Calculated properties

- α-tungsten trioxide in P4/ncc: PBEsol density 7.069 g/cm^3, mean nearest-neighbour distance 1.837 Å, a 5.273 Å, cell parameter along the c axis 7.835 Å, shortest interatomic distance involving W 1.772 Å; vs expt.: a = 5.288, c = 7.863 Å (diffraction); WO3 (γ, monoclinic, distorted ReO3 type, P21/c): density = 7.21 g/cm³ (295 K)
- bunsenite (nickel oxide), ε_biax = -1.6% in the (110) plane: PBE (remark: not the ground state) density 6.718 g/cm^3, mean nearest-neighbour distance 2.074 Å, minimum first-shell distance around Ni 2.074 Å, longest center-to-vertex distance in the Ni coordination polyhedron 2.110 Å; vs expt.: unstrained NiO (Fm-3m): density = 6.79 g/cm³ (298 K)
- Na6MnCl8 in Fm-3m, +3% uniaxial strain along [110]: PBEsol density 2.254 g/cm^3, mean nearest-neighbour distance 2.660 Å, minimum first-shell distance around Mn 2.522 Å, longest center-to-vertex distance in the Mn coordination polyhedron 2.531 Å, mean lateral strain ε_lat -0.785 %
- 2H-tungsten ditelluride in P6_3/mmc: rev-vdW-DF2 (remark: doubtful) density 9.422 g/cm^3, cell parameter along the c axis 14.21 Å; vs expt.: WTe2 (orthorhombic, Pmn21): density = 9.43 g/cm³ (298 K)
- HgSnAsBi in R3m: PBE density 7.106 g/cm^3, mean nearest-neighbour distance 2.766 Å, a 4.583 Å, cell parameter along the c axis 23.24 Å, mean bond length between the Sn site and its 4 nearest neighbours 2.848 Å
- MoTaS3Se in P3m1: PBE+D3(BJ) density 6.720 g/cm^3, mean nearest-neighbour distance 2.454 Å, a 3.259 Å, cell parameter along the c axis 12.14 Å, mean bond length between the Ta site and its 6 nearest neighbours 2.457 Å
- Ni (nickel), ε_biax = -1.5% in the (001) plane: PBE density 9.075 g/cm^3, mean nearest-neighbour distance 2.451 Å, minimum first-shell distance around Ni 2.451 Å, longest center-to-vertex distance in the Ni coordination polyhedron 2.490 Å, out-of-plane strain ε⊥ for the (001) orientation 1.658 %; vs expt.: unstrained Ni (Fm-3m): density = 8.8 g/cm³
- HgB2TiO6 in R-3: PBEsol density 5.851 g/cm^3, mean nearest-neighbour distance 1.539 Å, a 4.846 Å, cell parameter along the c axis 15.33 Å, mean bond length between the Hg site and its 6 nearest neighbours 2.390 Å
- intermetallic RhCu in R-3m: PBEsol density 10.84 g/cm^3, mean nearest-neighbour distance 2.604 Å, a 2.641 Å, cell parameter along the c axis 12.67 Å, mean bond length between the Rh site and its 12 nearest neighbours 2.622 Å
- CsSrCl3 (cesium strontium chloride) in Cm: PBEsol density 3.049 g/cm^3, mean nearest-neighbour distance 2.980 Å, a 7.957 Å, length of lattice vector b 7.939 Å, cell parameter along the c axis 5.636 Å, conventional-cell β 90.50 deg
- intermetallic Mo6NiRh in Pm-3, ε_biax = +1% in the (110) plane: PBE density 10.08 g/cm^3, mean nearest-neighbour distance 2.524 Å, minimum first-shell distance around Ni 2.748 Å, longest center-to-vertex distance in the Ni coordination polyhedron 2.775 Å, out-of-plane strain ε⊥ for the (110) orientation -0.977 %
- InGaAlAs3 in P1: PBEsol density 4.920 g/cm^3, mean nearest-neighbour distance 2.485 Å, a 7.117 Å, length of lattice vector b 7.118 Å, cell parameter along the c axis 12.99 Å
- IrCoNi2Si4 (iridium cobalt nickel silicide) in Pm: PBEsol density 8.064 g/cm^3, mean nearest-neighbour distance 2.293 Å, a 5.249 Å, length of lattice vector b 3.204 Å, cell parameter along the c axis 5.888 Å, conventional-cell β 90.02 deg
- gamma-Ca3P2O8: PBEsol density 3.502 g/cm^3, mean nearest-neighbour distance 1.717 Å, a 5.236 Å, cell parameter along the c axis 18.58 Å, mean distance between the Ca site and its first-shell neighbors 2.537 Å; vs expt.: density = 3.469 g/cm³ (γ (tuite structure), synthetic, X-ray density), a = 5.251, c = 18.692 Å (300 K, synchrotron powder X-ray diffraction)
- CuGaOSe in P3m1: PBEsol density 5.877 g/cm^3, mean nearest-neighbour distance 2.127 Å, a 3.515 Å, cell parameter along the c axis 6.026 Å, mean bond length between the Se site and its 4 nearest neighbours 2.337 Å
- ZrGe2N4 in R3m: PBEsol density 6.118 g/cm^3, mean nearest-neighbour distance 1.973 Å, a 6.028 Å, mean distance between the Zr site and its first-shell neighbors 2.112 Å
- Hf5Si3 (hafnium silicide) in P6_3/mcm: PBEsol density 11.24 g/cm^3, mean nearest-neighbour distance 2.696 Å, a 7.823 Å, cell parameter along the c axis 5.444 Å, mean distance between the Hf site and its first-shell neighbors 3.055 Å; vs expt.: density = 10.8 g/cm³ (D8_8 hexagonal, calculated from lattice constants), a = 7.89, c = 5.55 Å (Mn5Si3 type)
- AuSn2In2 in C222: r²SCAN density 8.803 g/cm^3, mean nearest-neighbour distance 2.870 Å, a 6.582 Å, length of lattice vector b 11.84 Å, cell parameter along the c axis 6.427 Å, mean bond length between the In site and its 4 nearest neighbours 2.959 Å
- NiCoSi4 (nickel cobalt silicide) in P4/mmm: PBEsol density 5.035 g/cm^3, mean nearest-neighbour distance 2.300 Å, a 3.765 Å, cell parameter along the c axis 5.350 Å, mean bond length between the Ni site and its 8 nearest neighbours 2.323 Å
- AuAlO2 (gold aluminum oxide) in P4/mmm: PBE+D3(BJ) density 8.439 g/cm^3, mean nearest-neighbour distance 2.015 Å, a 3.611 Å, cell parameter along the c axis 3.862 Å, mean bond length between the Al site and its 4 nearest neighbours 1.806 Å
- Ga3Al2P2Sb3 in Cm: PBEsol density 4.577 g/cm^3, mean nearest-neighbour distance 2.455 Å, a 21.47 Å, length of lattice vector b 4.140 Å, cell parameter along the c axis 5.857 Å, conventional-cell β 105.8 deg
- SnC (tin carbide) in P3m1: PBE density 6.601 g/cm^3, mean nearest-neighbour distance 2.201 Å, a 3.595 Å, cell parameter along the c axis 14.69 Å, mean bond length between the Sn site and its 4 nearest neighbours 2.202 Å
- intermetallic AlAg in R-3m: r²SCAN density 6.834 g/cm^3, mean nearest-neighbour distance 2.790 Å, a 2.916 Å, cell parameter along the c axis 13.35 Å, mean bond length between the Ag site and its 12 nearest neighbours 2.853 Å
- Ca2AsH in P4/mmm: PBEsol density 3.054 g/cm^3, mean nearest-neighbour distance 2.522 Å, a 4.703 Å, cell parameter along the c axis 3.837 Å, mean bond length between the Ca site and its 2 nearest neighbours 2.352 Å